Calculated properties

According to PET-OMat-S (machine-learned potential), a neutral titanium antisite on the hafnium site in Hf2Se6Ti (P-3m1) (36-atom simulation cell, with respect to the elemental phases) (remark: doubtful: it includes the strain energy of another functional's geometry) has a defect formation energy of 0.56 eV.
At the HSE03 level, BiLi2NbO6 (R-3) shows a calculated smallest direct gap of 2.896 eV.
At the WC level, an ordered Hf0.5Ti0.5NiSn(110) slab (Pmn21) (11.5 Å thick layer) (remark: doubtful: it includes the strain energy of another functional's geometry) shows a surface energy of 2.36 J/m².
At the PBEsol level, an ordered Ge0.5Si0.5O2(110) slab (C2221) (5.0 Å thick layer) shows a surface energy of 0.61 J/m².
At the PBE+rVV10L level, a neutral Be vacancy in Be (P63/mmc) (72-atom cell, from the pure elements) (remark: doubtful: it includes the strain energy of another functional's geometry) shows a defect formation energy of 0.90 eV. In the lab, Be (hcp, P63/mmc) shows a vacancy formation energy of 0.86 eV.
According to PET-OMAD-S (machine-learned potential), AlHf2Ru3 (P-3m1) has a bulk modulus of 199 GPa.
At the PBE+D3(BJ) level, ordered Sb2Se0.25S2.75 (Pm) shows a mean distance from Se to its nearest neighbour of 2.715 Å and a mean distance from S to its nearest neighbour of 2.547 Å.
At the RPBE level, a Mn(111) slab (Fm-3m) (18.2 Å thick layer) (remark: doubtful) shows a density of states within about 0.2 eV of the Fermi level of 1.366 states/eV per atom.
According to HSE06@PBE, the (10-10) surface of w-BN (P63mc) (8.8 Å film) has a calculated smallest direct gap of 6.223 eV. As measured, BN (hexagonal (layered), P63/mmc) has a smallest direct gap of 6.42 eV (film, 300 K, photocurrent excitation spectroscopy).
At the rev-vdW-DF2 level, a CoNi(001) slab (Fd-3m) (3.5 Å thick layer) shows a net moment of 1.26 μB per atom.
According to r2SCAN, a (100)-oriented slab of InLu2Pd2 (thickness ≈ 8 Å, indices referred to the ordered cell, Hf substituted for the outermost Lu) has a work function of 3.96 eV.
According to r2SCAN+rVV10, a two-dimensional structure of MgO6Sn5 (Pmm2) (2-layer slab) has a calculated smallest direct gap of 1.847 eV.
According to r2SCAN, stishovite (O2Si) (P42/mnm) has a hole mass (harmonic mean over directions) of 1.242 m_e.
At the r2SCAN level, an ordered Ga0.5Al0.5Sb(11-20) slab (R3m) (8.8 Å thick layer) shows an electron affinity of 3.99 eV.
According to vdW-DF-C09, SbTe (P-3m1) has a calculated gap between filled and empty levels of 0.060 eV.
At the optB88-vdW level, the (010) surface of GeSi2N4 (P21/m) (5.9 Å film) shows an ionization potential of 6.29 eV.
At the HSE06 level, a two-dimensional structure of MgSbSe3 (R-3) (3-layer slab) shows a calculated band gap of 1.67 eV.
At the PBE level, MoSeTe (Pm) (remark: doubtful: it includes the strain energy of another functional's geometry) shows an energy of formation of -0.38 eV per atom.
According to PBEsol, a (110) slab of gupeiite (Fe3Si) (3.9 Å thick layer) has a surface energy of 2.56 J/m².
At the HSE06 level, Cd2HgS3 (P3m1) shows a calculated widest gap near the Fermi level of 1.323 eV and a calculated gap between filled and empty levels of 1.323 eV.
At the vdW-DF2 level, an ordered Cs0.5K0.5Br(11-20) slab (P-3m1) (9.4 Å thick layer) shows an ionization potential of 5.70 eV.
At the r2SCAN+rVV10 level, ordered W0.5Mo0.5Te2 (Cm) shows a hole mass (harmonic mean over directions) of 1.339 m_e.
According to PBEsol, an oxygen-for-nitrogen substitution (next to 3 Ti and 3 W) in N4TaTi2W (P3m1) (1 out of 16) has a substitution energy of -0.54 eV.
According to PBEsol, LiAg2Cu2Cl5 (Cm) has a mean distance from Ag to its 6 nearest neighbours of 2.700 Å and a mean distance from Li to its 6 nearest neighbours of 2.674 Å.